Calculated properties

ordered In0.5Ga0.5N [No. 8], +1.6% uniaxial strain along [100] by PBE0@PBE → theoretical bandgap 1.85 eV [observed: In0.5Ga0.5N (alloy, wurtzite, P63mc): band gap 1.75 eV (film, 295 K, optical absorption)]
Hf5ZrN6 [No. 187], -1.2% biaxial strain in the (11-20) plane by DFT-PBE → theoretical bandgap 0.00 eV
HfZrSnGeO8 [Pm], -1.5% uniaxial strain along [001] by HSE06@PBE → theoretical bandgap 3.89 eV
Bi3Sb5 [R3m], +6.75% shear strain between [0001] and [11-20] by DFT-PBE → theoretical bandgap 0.00 eV
ordered Sn0.5Si0.5O2 [No. 14], +2.4% biaxial strain in the (001) plane by HSE06@PBE → theoretical bandgap 3.79 eV
ordered MoS1.25Se0.75 [No. 6], Pm order with 55% unlike pairs by DFT (LDA) → theoretical bandgap 0.64 eV
ordered Mg0.5Cd0.5Ge0.5Si0.5O3 [No. 146] by PBE0@PBE → theoretical bandgap 5.62 eV
PtPd2CoSi4 [No. 6] by DFT-PBE → theoretical bandgap 0.00 eV
SrGeS3 [R32] by PW91 → theoretical bandgap 0.00 eV
ordered SnTi0.5Zr0.5O3 [No. 123] by hybrid DFT (HSE06) → theoretical bandgap 2.50 eV
ZrAg2 [No. 139] by SCAN → theoretical bandgap 0.00 eV
2H-WSe2 [P63/mmc], -2.4% uniaxial strain along [0001] by B3LYP → theoretical bandgap 1.70 eV [observed: unstrained WSe2 (2H, P63/mmc): band gap 1.2 eV (bulk, indirect)]